DFT results

| compound | symmetry | system | theory | remark | result | measured |
|---|---|---|---|---|---|---|
| aluminum nitride | - | uniaxially strained by -1% along [0001] | mBJ | - | hole conductivity effective mass (directional harmonic mean) 0.756 m_e | - |
| Pb2NbTaO6 | P4/mmm | - | SevenNet-0 (machine-learned potential) | without LO-TO splitting | highest-frequency Γ mode without LO–TO splitting 530 1/cm | - |
| RuCo3Si8 | R-3m | +1.2% biaxial strain in the (0001) plane | r2SCAN meta-GGA | - | strain along the (0001) plane normal -1.002 % | - |
| H2YGaO4 | Pm | -1% biaxial strain in the (001) plane | PET-MAD-S 1.6 (machine-learned potential) | - | V/N 9.5 Å^3/atom | - |
| MoWTe4 | P-6m2 | - | rVV10 | - | minimum optical phonon frequency ω_min at the Γ point (imaginary modes negative) 21.96 1/cm | - |
| Bi4Sb2Te9 | - | two-dimensional (2D) nanosheet, in-plane ε_xx = ε_yy = -0.5% | GGA-PBEsol | - | ΔE vs. the undeformed cell 0.379 meV/atom; mean in-plane 2D stress (positive = tensile) -0.376 N/m | - |
| MgCdGa2Al2O8 | Imm2 | uniaxially strained by -1% along [100] | HSE06@PBE | - | theoretical min. direct gap 4.465 eV | - |
| lead metaniobate | R3 | +1% biaxial strain parallel to (0001) | GGA-PBE | - | strain along the (0001) plane normal -0.067 % | - |
| GeSi2N4 | R3m | - | GGA-PBE | - | theoretical min. direct gap 2.664 eV | - |
| RuCu | Cmmm | - | GGA-PBEsol | - | V/N 12.8 Å^3/atom | - |
| Mg2Zn3O5 | Imm2 | -1.5% biaxial strain parallel to (010) | r2SCAN meta-GGA | - | distance from magnesium to the furthest atom in its first coordination sphere 1.963 Å; strain along the (010) plane normal 1.438 % | - |
| ZrTiO4 | I-4m2 | +3% uniaxial strain along [001], other dimensions held | CHGNet 0.3.0 (machine-learned potential) | without LO-TO splitting | highest-frequency Γ mode without LO–TO splitting 567 1/cm | unstrained ZrTiO4 (zirconium titanate, Zr/Ti disordered, Pbcn): highest zone-centre phonon = 790 cm⁻¹ (powder, Raman spectroscopy) |
| CaSnCd2Se4 | C2/m | under 12 GPa pressure | GGA-PBE | - | unit-cell edge length a 12.79 Å; lattice constant b 3.996 Å; c-axis lattice parameter 6.938 Å; mass density 6.658 g/cc; ⟨d_NN⟩ 2.772 Å; avg. NN distance at the Ca site (6 neighbors) 2.823 Å | - |
| nickel monoxide | - | two-dimensional (2D) nanosheet, in-plane ε_xx = ε_yy = -2% | GGA-PBE | - | spin polarisation of the electronic states near the Fermi level -33.75 %; largest local magnetic moment (spin contribution) 0.741 μB; mean in-plane 2D stress (positive = tensile) -4.225 N/m | - |
| Cd5ZnS5Se | P2 | uniaxially strained by +1.5% along [001] | GGA-PBEsol | - | m_e* 0.11 m_e | - |
| Mn3Cu3Sn2 | P-6m2 | - | r2SCAN meta-GGA | - | DOS at E_F 0.641 states/eV per atom; spin polarisation of the electronic states near the Fermi level -43.84 %; largest local magnetic moment (spin contribution) 3.665 μB | - |
| cotunnite-type lead dibromide | - | - | GGA-PBEsol | - | mass density 6.818 g/cc; ⟨d_NN⟩ 2.974 Å; unit-cell edge length a 7.951 Å; lattice constant b 4.679 Å; c-axis lattice parameter 9.610 Å; average first-shell bond length around the Br site 3.108 Å | density = 6.66 g/cm³, a = 8.068, b = 4.767, c = 9.466 Å (diffraction, on the paper's own axes) |
| MgZn3O4 | P3m1 | -3.6% biaxial strain in the (0001) plane, other dimensions held | HSE06@PBE | - | theoretical electronic band gap 3.14 eV | Mg0.25Zn0.75O (alloy, wurtzite, P63mc): band gap = 3.8 eV (film, 300 K, optical absorption) |
| HfSnSe2Te2 | - | two-dimensional (2D) nanosheet, in-plane ε_xx = ε_yy = +3% | r2SCAN meta-GGA | doubtful | E_vac − E_F 5.98 eV | - |
| Na6GeSe | P-6m2 | - | GGA-PBE | - | density of states N(E) averaged over approximately E_F ± 0.2 eV 0.272 states/eV per atom | - |
| Fe2CoBO5 | P-1 | - | PBE+U | - | unit-cell edge length a 3.193 Å; lattice constant b 6.600 Å; c-axis lattice parameter 10.05 Å | - |
| B3P2As | Cmc21 | - | GGA-PBEsol | - | bulk modulus B 160 GPa | - |
| NiAs-type chromium arsenide | - | - | PET-OMat-S (machine-learned potential) | - | V/N 16.5 Å^3/atom | CrAs (Pnma): volume = 15.57 Å³/atom (diffraction) |
| indium(III) arsenide | - | -1.5% biaxial strain parallel to (001) | HSE06 hybrid DFT | - | theoretical electronic band gap 0.46 eV | unstrained InAs (zinc blende, F-43m): band gap = 0.36 eV |
| MgCdTe2 | P3m1 | - | r2SCAN meta-GGA | - | V/N 34.4 Å^3/atom | - |
| ZrSiC2 | Cm | uniaxially strained by -2% along [001] | PET-MAD-S 1.6 (machine-learned potential) | - | V/N 12.1 Å^3/atom | - |
| CdZnS2 | P3m1 | +3% biaxial strain in the (0001) plane | Stillinger-Weber (force field) | - | V/N 23.0 Å^3/atom | - |
| Hf2TiN3 | C2/m | C2/m order | GGA-PBE | - | ΔE_f -1.74 eV per atom | - |
| CrFeB2 | I41md | -1% uniaxial strain along [110] | GGA-PBE | - | average transverse strain 0.193 % | - |
| Ba2TiMnO6 | P4/mmm | - | PET-OMat-S (machine-learned potential) | not the ground state | V/N 13.0 Å^3/atom | - |
| MgZrCl3 | Cmcm | - | GGA-PBEsol | doubtful: a missing or small moment may come from starting with too little spin, or none | density of states N(E) averaged over approximately E_F ± 0.2 eV 0.906 states/eV per atom | - |
| IrCo | R-3m | -2.4% biaxial strain in the (11-20) plane | SevenNet-l3i5 (machine-learned potential) | - | V/N 12.4 Å^3/atom | - |